| Crystal | Symmetry | System | Method | Remark | Result | experiment |
|---|---|---|---|---|---|---|
| alpha-Bi2O3 | #14 | +3% biaxial strain in the (010) plane | DFT (PBEsol) | - | volume 17 Å³ per atom | unstrained Bi2O3 (P21/c): volume = 16.47 Å³/atom (diffraction) |
| AlPS4 | P-42c | +3% biaxial strain in the (001) plane | rev-vdW-DF2 | - | volume 25 Å³ per atom | unstrained AlPS4 (P222): volume = 23.99 Å³/atom (diffraction) |
| SrTl | #221 | - | DFT (PBE) | - | elastic stiffness constant C44 21.72 GPa; Poisson's ratio (Hill) 0.245; longitudinal sound speed in the polycrystalline material 2.566 km/s; aggregate shear-wave velocity VS 1.491 km/s; Debye temperature from elastic wave velocities 150.7 K | - |
| TaNbP2 | Pmma | - | DFT (PBEsol) | - | calculated electronic band gap 0.0 eV | - |
| PbReS2Se2 | #156 | at 1.5 GPa | DFT (PBEsol) | - | near-Fermi-level density of states (DOS, window half-width ≈ 0.2 eV) 0.834 states/eV per atom | - |
| orthorhombic perovskite MgGeO3 | - | - | DFT (PBEsol) | - | Debye temperature from elastic wave velocities 747.1 K | - |
| Ge3Si | #156 | - | HSE06 hybrid DFT | - | calculated minimum direct energy gap 0.666 eV | - |
| Y2TaNbO8 | #115 | - | DFT (PBEsol) | - | lattice parameter a 3.990 Å; c-axis lattice parameter 10.97 Å; D_calc 5.513 g/cm³; average nearest-neighbour interatomic distance 2.009 Å; minimum distance from O to its nearest neighbors 1.957 Å; maximum first-shell bond length around oxygen 2.143 Å | - |
| TiMo2 | I4/mmm | - | DFT (PBEsol) | without LO-TO splitting | highest Γ-point phonon frequency 264 cm⁻¹ | - |
| defect chalcopyrite CdGa2Se4 | #82 | - | r2SCAN meta-GGA | - | volume 26 Å³ per atom | volume = 25.28 Å³/atom (diffraction) |
| PTaO4 | Cmmm | - | DFT (PBE) | - | ΔHf -1.8 eV atom⁻¹ | - |
| YGa3 | Pm-3m | - | DFT (PBEsol) | - | near-Fermi-level density of states (DOS, window half-width ≈ 0.2 eV) 0.402 states/eV per atom | - |